Compound	Space group	Case	Theory	Calculated E_gap [eV]	measured
Rb₃LuF₆	C2/m, no. 12	(010) slab, 6.6 Å film	HSE06 hybrid DFT	7.06	-
HfSeTe	Pm	sheet, 1 layer	r2SCAN+rVV10+SOC	0.00	-
VZnHgGa	Pmmm, no. 47	-	HSE06 hybrid DFT	0.00	-
MoGaO4	I41md	(110) surface, 6.9 Å film	r2SCAN meta-GGA	0.37	-
TiPt₂Cu	I4/mmm, no. 139	(100) slab, 5.8 Å film	r2SCAN meta-GGA	0.00	-
Ag₃PTe₄	Pmn2₁, no. 31	(100) slab, 8.7 Å film	r2SCAN meta-GGA	1.09	-
Sb₂TeSe₂	C2/m, no. 12	-	rev-vdW-DF2	0.00	-
Nb₅Cr	Cmmm, no. 65	-	HSE12s	0.00	-
AlBN₂	P3m1, no. 156	-	GW (G0W0@PBE)	5.59	-
WPt₄Cu₃	I4/mmm, no. 139	-	HSE06 hybrid DFT	0.00	-
Cd₂Hg₃S₂Te₃	R3m, no. 160	(11-20) slab, 4.4 Å film	HSE06 hybrid DFT	2.28	-
Mg₂CdZn₂Se₅	I-4m2, no. 119	-	HISS	2.84	-
LiTaCoGa	F-43m	-	HSE06 hybrid DFT	1.55	-
LaHfSbO₆	P312, no. 149	(11-20) slab, 8.1 Å film	HSE06 hybrid DFT	4.22	-
Fe4Pt3Ni	P4/mmm	-	r2SCAN meta-GGA	0.00	-
Mg₇Zn₂Al₂	C2/m, no. 12	-	r2SCAN+rVV10	0.00	-
MgCdSn₂O₆	R3, no. 146	-	CAM-B3LYP	6.59	-
MnRhTe	-	(110) film, about 11 Å thick (on the ordered crystal's own axes), with Cd for the outermost Mn	HSE06 hybrid DFT	0.00	-
TiNbRuAl5	P4/mmm	-	SOGGA	0.00	-
BaTiSe₃	P3m1, no. 156	-	DFT (PBEsol)	0.48	BaTiSe3 (P31c): band gap 0.2 eV (lowest absorption edge in polarised infrared transmission)
Nb₅W₄	I4/mmm, no. 139	(110) slab, 13.7 Å film	vdW-DF3-opt1	0.00	-
Cs₂GeCl₅Br	I4mm, no. 107	(100) slab, 14.7 Å film	HSE06 hybrid DFT	3.29	-
HfPtPd2	I4/mmm	(100) surface, 5.9 Å film	HSE12s	0.00	-
BaBi₂O₄	C2/m, no. 12	sheet, 2 layers	HSE06+D3(BJ)	3.83	-